evGW0@r2SCAN predicts that Au2SbAsS4 (P1) has a theoretical energy gap of 1.40 eV.
PET-OMat-S (machine-learned potential) predicts that Al2PAs (Pmc2_1) (+1% strain applied along the [100] axis) has a strain energy of 0.774 meV/atom and a σ_uniaxial (tensile > 0) of 1.117 GPa.
GGA-PBEsol gives cubic barium disilicide (remark: without LO-TO splitting) a highest optical phonon frequency at Γ of 369 1/cm. In the lab, BaSi2 (orthorhombic, Pnma) shows a highest zone-centre phonon of 486 cm⁻¹ (film, Raman microscopy).
DFT-LDA predicts that the potassium lithium oxide K3LiO2 (Pn-3m) (remark: doubtful: the cell and its end members may not have kept one structure) has a mixing energy relative to Li2O and K2O in the Fm-3m structure of 230.7 meV/atom.
GGA-PBEsol predicts that intermetallic Pt5Al3 (Cmmm) has an E_form of -0.92 eV atom⁻¹. As measured, Pt5Al3 (Pbam) has a formation enthalpy of -704 kJ/mol (quoted from the de Boer and Pretorius compilations).
r2SCAN+D4 predicts that zinc-blende ZnS (-2% strain applied along the [001] axis) has a V/N of 19.3 Å³/atom. Experimentally, unstrained ZnS (F-43m) has a volume of 20.51 Å³/atom (diffraction).
r2SCAN meta-GGA predicts that Zn3CdSi2O8 (R-3m) has an E_form of -2.07 eV atom⁻¹.
r2SCAN meta-GGA predicts that intermetallic Pd2Cd3 (P-3m1) (remark: without LO-TO splitting) has a highest optical phonon frequency at Γ of 178 1/cm.
SevenNet-l3i5 (machine-learned potential) gives Mg2BiAsO6 (Cmcm) an E_form of -1.89 eV atom⁻¹.
optB88-vdW gives zinc zirconate (ZnZrO3) (Pnma) an electron effective mass of 0.44 m₀.
GGA-PBEsol predicts that intermetallic Au2AgSn2 (P3m1) has a V/N of 21.7 Å³/atom.
GGA-PBEsol gives tetragonal yttrium dicarbide ((001) in-plane biaxial strain of +1%) a lowest q = 0 optical phonon frequency ν_opt (minus sign if imaginary) of 322.3 1/cm.